At the DFT (PBEsol) level, rhombohedral Zr4WC5 (R-3m, No. 166) (-3% uniaxial strain along [0001]) shows a lattice constant a of 3.275 Å, a lattice parameter c of 38.65 Å, a ρ of 8.447 g cm⁻³, an average nearest-neighbor distance of 2.275 Å, a minimum first-shell distance around W of 2.204 Å and a distance from tungsten to the furthest atom in its first coordination sphere of 2.204 Å.

According to DFT-LDA, rutile-type zirconia has an E_form of -3.8 eV/atom. Measurements on ZrO2 (P21/c) find a formation enthalpy of -1101 kJ/mol (at 298.15 K).